DFT results

- CaCd7O8 [P3m1]: r2SCAN formation energy -1.4 eV/atom
- Sr2InO4 [I4/mmm]: HSE06 formation energy -2.0 eV/atom
- Al4NP3 [Amm2]: PBEsol formation energy -0.6 eV/atom
- FeCo2NiN [P4/mmm]: r2SCAN formation energy 0.0 eV/atom
- Cu3SbSe4 [I-42m]: r2SCAN formation energy -0.2 eV/atom [experiment: formation enthalpy -178 kJ/mol (at 298 K, by electromotive force measurements)]
- Li2In [No. 139]: optB88-vdW formation energy -0.3 eV/atom
- Mg2AlIn3Se8 [No. 166]: r2SCAN+D3(BJ) (remark: doubtful: it includes the strain energy of another functional's geometry) formation energy -1.0 eV/atom
- LuAlTa2O8 [Cmmm]: MS1 formation energy -3.1 eV/atom
- BaCrF6 [R-3]: MS-B86bl (remark: doubtful: it includes the strain energy of another functional's geometry) formation energy -2.9 eV/atom
- Fe2AlSi [No. 123]: HSE06 formation energy 0.0 eV/atom
- Pb3Sn3Se2S4 [No. 1]: revTPSS (remark: doubtful: it includes the strain energy of another functional's geometry) formation energy -0.5 eV/atom
- Ga2Al2PSb3 [No. 42]: MS2 formation energy -0.3 eV/atom
- SnSi3 [C2/m]: LDA formation energy 0.1 eV/atom
- RbKPb2Sb2 [No. 99]: vdW-DF-cx formation energy -0.3 eV/atom
- W2TiC2Si [No. 38]: MACE-MPA-0 (machine-learned potential) formation energy 0.0 eV/atom
- Ca2MgS3 [No. 164]: PET-OMAD-S (machine-learned potential) formation energy -2.0 eV/atom